Simulation summary

[HSE06@PBE] AlSb (F-43m): computed VBM–CBM gap = 1.75 eV; vs experiment: band gap 1.58 eV (zincblende, 300 K)
[DFT (PBEsol)] ScAl5N6 (010) (C2/m, No. 12), 13.2 Å film: computed VBM–CBM gap = 0.89 eV
[DFT (PBE)] Mg6TeSeO12 (R-3, No. 148): computed VBM–CBM gap = 2.70 eV
[GW (G₀W₀@PBEsol)] YAlO3 (R-3c): computed VBM–CBM gap = 7.24 eV
[HSE06@PBE] MgZnO2 (10-10) (R-3m, No. 166), 5.3 Å film: computed VBM–CBM gap = 2.65 eV; vs experiment: MgZnO2 (alloy, P63mc): band gap 4.5 eV (film)
[DFT-LDA] nisbite (NiSb2), (010) surface plane, 12.5 Å film: computed VBM–CBM gap = 0.00 eV
[GLLB-SC] LiCuH2 (110) (I-42d, No. 122), 4.5 Å film: computed VBM–CBM gap = 3.80 eV
[PBE0] antiferrodistortive SrTiO3: computed VBM–CBM gap = 4.06 eV; vs experiment: band gap 3.25 eV (perovskite, single crystal, 8 K, time-gated photoluminescence)
[hybrid DFT (HSE06)] β-MoSi2 (P6222), (11-20) surface, 6.1 Å film: computed VBM–CBM gap = 0.00 eV
[revPBE+D3(BJ)] CdMgSSe (R3m), (11-20) surface, 8.4 Å film: computed VBM–CBM gap = 2.27 eV
[vdW-DF2] rock-salt CdS (Fm-3m), (001) surface, 13.6 Å film: computed VBM–CBM gap = 0.00 eV; vs experiment: bulk CdS (hexagonal, P63mc): band gap 2.42 eV
[HSE06@PBE] beta-PbF2: computed VBM–CBM gap = 5.74 eV; vs experiment: band gap 5.0 eV (cubic)